Task: estimate the GGA-PBEsol result for Co2Ag2CuIr in C2/m (remark: without LO-TO splitting).
Answer: highest-frequency Γ mode without LO–TO splitting 261 cm⁻¹

Task: estimate the PET-OMAD-S (machine-learned potential) result for trigonal ordered Cd3BeSe2.5Te1.5 in P3m1, trigonal (remark: without LO-TO splitting).
Answer: highest-frequency Γ mode without LO–TO splitting 517 cm⁻¹

Q: What does SevenNet-0 (machine-learned potential) give for Rb4AgH5 in R-3m (remark: without LO-TO splitting)?
A: The highest-frequency Γ mode without LO–TO splitting is 704 cm⁻¹.

Task: estimate the MACE-MPA-0 (machine-learned potential) result for cubic Ag7Pt in Fm-3m, cubic (remark: without LO-TO splitting).
Answer: highest-frequency Γ mode without LO–TO splitting 161 cm⁻¹

Task: estimate the GGA-PBEsol result for tetragonal FeSc2Mg in P4/mmm, tetragonal ((001)-plane biaxial strain: +1%) (remark: without LO-TO splitting).
Answer: highest-frequency Γ mode without LO–TO splitting 286 cm⁻¹

Task: estimate the SevenNet-l3i5 (machine-learned potential) result for monoclinic InLa4SbSe2 in P2/m, monoclinic (remark: without LO-TO splitting).
Answer: highest-frequency Γ mode without LO–TO splitting 145 cm⁻¹

Task: estimate the GGA-PBEsol result for AgFe2SbTe4 in I-42m (remark: not the ground state; without LO-TO splitting).
Answer: highest-frequency Γ mode without LO–TO splitting 223 cm⁻¹

Q: What does GGA-PBEsol give for AsInO3 in Pnma (remark: without LO-TO splitting)?
A: The highest-frequency Γ mode without LO–TO splitting is 680 cm⁻¹.

Q: What does GGA-PBEsol give for low cristobalite (silicon dioxide) (remark: without LO-TO splitting)?
A: The highest-frequency Γ mode without LO–TO splitting is 1185 cm⁻¹.
When SiO2 (P41212) is measured, the highest zone-centre phonon is 1196 cm⁻¹ (powder, infrared spectroscopy).

Q: What does PET-OMat-S (machine-learned potential) give for Mo3AlC2 in P63/mmc (remark: without LO-TO splitting)?
A: The highest-frequency Γ mode without LO–TO splitting is 624 cm⁻¹.

Task: estimate the GGA-PBEsol result for orthorhombic Cd2Ni3Pt3 in Pmmm, orthorhombic (remark: without LO-TO splitting).
Answer: highest-frequency Γ mode without LO–TO splitting 222 cm⁻¹

Q: What does GGA-PBEsol give for orthorhombic TaSn2FeO8 in Immm, orthorhombic (remark: not the ground state; without LO-TO splitting)?
A: The highest-frequency Γ mode without LO–TO splitting is 786 cm⁻¹.